Calculated properties

compound  symmetry  system  functional  mean atomic volume [Å³ per atom]  experimental value
Y4Zn3In  R-3m  -  r2SCAN  23.7  -
Sr2CuAl7  P4mm  -  r2SCAN  21.1  -
Co₄Al₃Sn  R3̄m, #166  -  r2SCAN  12.4  -
BeGeAs2  I-42d  -  r2SCAN  19.8  -
MnSeO₃  Pnma, #62  -  r²SCANh  12.2  volume = 12.33 Å³/atom (diffraction)
URu₂Zn  P4/mmm, #123  -  r2SCAN  15.7  -
Sr₅Nb₅O₁₇  Immm, #71  -  r2SCAN  13.8  Sr5Nb5O17 (Pnnm): volume = 13.62 Å³/atom (295 K, diffraction)
Sr₈Ca₁₅MnSb₁₆  Cm, #8  -  HSEsol  35.0  -
Ba₂Ag₂Te₃  C2/m, #12  -  r²SCAN+rVV10  34.0  -
ScCrTeO₆  P3̄1c, #163  -  r²SCAN+U  11.2  -
NbMo₃₁O₄₈  R3, #146  -  r²SCAN+U  12.0  -
Mn₄Fe₃Al  Immm, #71  -  r2SCAN  12.7  -
Fe₂AlO₆  P321, #150  -  r2SCAN  8.9  -
Y₃Al₄  Immm, #71  -  PBEsol  22.3  -
YIrAl  Pnma, #62  -  r2SCAN  19.1  -
V2B  I4/m  no spin  r2SCAN  10.4  -